| Crystal | Symmetry | System | Method | Remark | Result | lab value |
|---|---|---|---|---|---|---|
| As3Ga4Sb | Pmm2 | Se-on-As substitution (site 1 of 2), 1 out of 12 | LDA | - | computed highest occupied to lowest unoccupied eigenvalue gap 0.000 eV | - |
| MgCdHgS3 | Imm2 | (010) surface, 4.1 Å film | PBEsol | - | surface energy 0.36 J m⁻² | - |
| GdNbO4 | C2/c | (110) facet, 4.8 Å slab | r2SCAN | - | ionization energy 6.10 eV | - |
| Ge2LaNi2Zr | P-3m1 | (11-20) facet, 4.2 Å slab | HISS | doubtful: it includes the strain energy of another functional's geometry | surface energy 1.66 J m⁻² | - |
| Ca2Na3O6Ta | Fddd | N-on-O substitution (site 1 of 2), 1 out of 12 | SevenNet-l3i5+D3(BJ) (machine-learned potential) | - | substitutional energy 5.21 eV | - |
| Al2AuZr | P4/mmm | Pd-on-Au substitution, 1 out of 8 | HSE06 | - | near-Fermi-level density of states (DOS, window half-width ≈ 0.4 eV) 0.340 states/eV per atom | - |
| S3Ti | P21/m | Sr-on-Ti substitution, 1 out of 8 | r²SCAN+D3(BJ) | - | computed maximum gap around the Fermi energy 0.486 eV; computed highest occupied to lowest unoccupied eigenvalue gap 0.486 eV | undoped S3Ti (P21/m): band gap 1.07 eV (optical absorption) |
| Co3NiAl4 | P4/mmm | neutral Ni vacancy, 32-atom cell | r2SCAN | doubtful | average outward breathing displacement of the defect's nearest neighbours -0.074 Å; largest displacement of a host atom 0.074 Å | - |
| Al4Ir2Mn | - | (0001)-oriented slab, roughly 13 angstroms thick, using the ordered phase's crystallographic axes | r2SCAN | - | near-Fermi-level density of states (DOS, window half-width ≈ 0.2 eV) 0.382 states/eV per atom; spin polarisation near the Fermi level -45.82 %; highest spin magnetic moment among all atomic sites 3.493 Bohr magnetons | - |
| Co2Si2Zr | I4/mmm | - | PBEsol | - | volume 13.1 Å3/atom | - |
| wolframite-type MoNiO4 | - | (001) facet, 9.7 Å slab | PBEsol | not the ground state | highest spin magnetic moment among all atomic sites 1.475 Bohr magnetons | - |
| Bi2CN17 | P1 | intermediate pair configuration | r²SCAN+D4 | doubtful: it includes the strain energy of another functional's geometry | pair interaction energy E_int (negative values indicate attraction) -0.837 eV | - |
| BaGe2NiRu | I-4m2 | - | LDA | - | near-Fermi-level density of states (DOS, window half-width ≈ 0.2 eV) 0.341 states/eV per atom | - |
| HfMgO3 | R-3 | (10-11) facet, 17.5 Å slab | r²SCAN+D3(BJ) | - | ionization energy 6.52 eV | - |
| CsIn9Rb2 | I-4m2 | - | LDA | doubtful: it includes the strain energy of another functional's geometry | energy relative to the composition-weighted average of CsIn3 and RbIn3 in their I-4m2 forms 4.250 meV per atom | - |
| Au2Cu3Pt2 | P-1 | - | PBEsol | doubtful: it relaxed to a cell whose proportions differ from the given one's by over 8% | K_0 196 GPa | - |
| Fe7Ni3 | C2/m | - | HSE06 | doubtful: it includes the strain energy of another functional's geometry | E_form 0.02 eV per atom | - |
| AgBa2In4Zn3 | P-4m2 | neutral H interstitial, 30-atom cell, μ_i = μ_i(pure element) | r²SCAN+D4 | - | defect formation energy -0.09 eV | - |
| Ga2InPSb2 | Cm | - | r2SCAN | - | E_form -0.25 eV per atom | - |
| NbRhSe2Te2 | Pm | 2D sheet, 2-layer | rev-vdW-DF2 | - | near-Fermi-level density of states (DOS, window half-width ≈ 0.2 eV) 0.181 states/eV per atom | - |
| AlGa3N3P | Pm | - | SevenNet-l3i5 (machine-learned potential) | - | longitudinal wave velocity of the polycrystalline aggregate 6.356 km s⁻¹; isotropic aggregate V_S 3.426 km s⁻¹; Debye temperature from elastic constants 480.4 K | - |
| MgYPt2 | Fm-3m | neutral Y vacancy, 32-atom cell | PBEsol | - | near-Fermi-level density of states (DOS, window half-width ≈ 0.4 eV) 0.408 states/eV per atom | - |
| AuCuInY | - | (110)-oriented slab, roughly 10 Å in thickness, outermost Au sites occupied by Ag | PBEsol | - | workfunction 3.91 eV | - |
| Hf2Sn | - | (001)-oriented slab, film thickness ~14 Å | TM | - | workfunction 3.97 eV | - |